Ti3CN (R3m) by PET-OMat-S (machine-learned potential) -> cell volume per atom 12 A^3/atom
Au1 In2 (Fm3̄m, No. 225), -0.8% biaxial strain in the (001) plane by r2SCAN -> cell volume per atom 24 A^3/atom; vs experiment: unstrained Au1 In2 (Fm-3m): volume 22.91 Å³/atom (diffraction)
Ir1 Mo1 Ta1 W1 (F4̄3m, No. 216) by PBEsol -> cell volume per atom 16 A^3/atom
L12 Pt₃In by PBEsol -> cell volume per atom 16 A^3/atom; vs experiment: volume 15.86 Å³/atom (diffraction)
rocksalt sodium bromide, at 4 GPa by PBE+D4 -> cell volume per atom 23 A^3/atom; vs experiment: NaBr (Fm-3m) at ambient pressure: volume 26.64 Å³/atom (diffraction)
rhodium dioxide (P4₂/mnm, No. 136) by PET-MAD-S 1.6 (machine-learned potential) -> cell volume per atom 10 A^3/atom
rock-salt CaSe (Fm-3m), +1% uniaxial strain along [001] by MACE-MPA-0+D3(BJ) (machine-learned potential) -> cell volume per atom 26 A^3/atom
RuCu (P-6m2) by r2SCAN -> cell volume per atom 13 A^3/atom
Ga1 N3 Sc2 (I4/mmm, No. 139) by PET-OMAD-S (machine-learned potential) -> cell volume per atom 11 A^3/atom
wurtzite beryllia by MACE-MPA-0 (machine-learned potential) -> cell volume per atom 7 A^3/atom; vs experiment: volume 6.90 Å³/atom (diffraction)
AlB2 (P6/mmm) by PBEsol -> cell volume per atom 8 A^3/atom
O3 Sn1 Zn2 (I4/mmm, No. 139) by SevenNet-0 (machine-learned potential) -> cell volume per atom 13 A^3/atom
Mo2 Ta1 Ti1 (P4mm, No. 99) by AM05 -> cell volume per atom 16 A^3/atom
Ga1 H1 Sn1 Sr1 (P3m1, No. 156), +4.5% uniaxial strain along [0001] by PET-OMat-S (machine-learned potential) -> cell volume per atom 23 A^3/atom; vs experiment: unstrained Ga1 H1 Sn1 Sr1 (P3m1): volume 22.59 Å³/atom (diffraction)
ordered Sn₀.₂₅Si₀.₇₅ (P3m1, No. 156) by PBEsol -> cell volume per atom 23 A^3/atom
Ag4 Bi1 Mg4 Sb3 (P4̄3m, No. 215) by PET-OMAD-S (machine-learned potential) -> cell volume per atom 23 A^3/atom
barium tritelluride (P4̄2₁m, No. 113) by PET-OMAD-S (machine-learned potential) -> cell volume per atom 33 A^3/atom
P2 S1 Zr2 (P3̄m1, No. 164) by r2SCAN -> cell volume per atom 20 A^3/atom
rocksalt lithium chloride by PBE -> cell volume per atom 17 A^3/atom; vs experiment: volume 17.00 Å³/atom (diffraction)
Cs2AgInCl6 double perovskite (Fm-3m) by PBEsol -> cell volume per atom 28 A^3/atom; vs experiment: volume 28.68 Å³/atom (213 K, diffraction)
Al5 Nb3 (P4/mmm, No. 123) by PBEsol -> cell volume per atom 16 A^3/atom
AlB2-type yttrium diboride by PBE -> cell volume per atom 12 A^3/atom; vs experiment: volume 11.98 Å³/atom (diffraction)
Ga2 Y1 (P6/mmm, No. 191) by MS2 -> cell volume per atom 20 A^3/atom; vs experiment: volume 21.05 Å³/atom (diffraction)
beta-lutetium borate by vdW-DF-cx -> cell volume per atom 11 A^3/atom; vs experiment: volume 11.31 Å³/atom (diffraction)
Y2C (R-3m), -3% uniaxial strain along [0001] by PET-OMat-S (machine-learned potential) -> cell volume per atom 22 A^3/atom; vs experiment: unstrained Y2C (R-3m): volume 22.71 Å³/atom (diffraction)
zincblende aluminium phosphide, -1% biaxial strain in the (001) plane by PBE -> cell volume per atom 21 A^3/atom
Cu1 Pt1 (P6̄m2, No. 187) by PET-OMAD-S (machine-learned potential) -> cell volume per atom 13 A^3/atom
chalcopyrite GaP₀.₅As₀.₅ (I4̄2d, No. 122) by LDA -> cell volume per atom 21 A^3/atom
cubic boron phosphide by PBE+rVV10L -> cell volume per atom 12 A^3/atom; vs experiment: volume 11.77 Å³/atom (diffraction)
wurtzite silicon carbide, -0.8% biaxial strain in the (11-20) plane by r2SCAN+D4 -> cell volume per atom 10 A^3/atom; vs experiment: unstrained SiC (P63mc): volume 10.34 Å³/atom (diffraction)
B2 MgLa, -2% uniaxial strain along [001] by PBEsol -> cell volume per atom 30 A^3/atom; vs experiment: unstrained MgLa (Pm-3m): volume 31.17 Å³/atom (diffraction)
Al2 Co1 Cu1 (Fm3̄m, No. 225) by PBEsol -> cell volume per atom 12 A^3/atom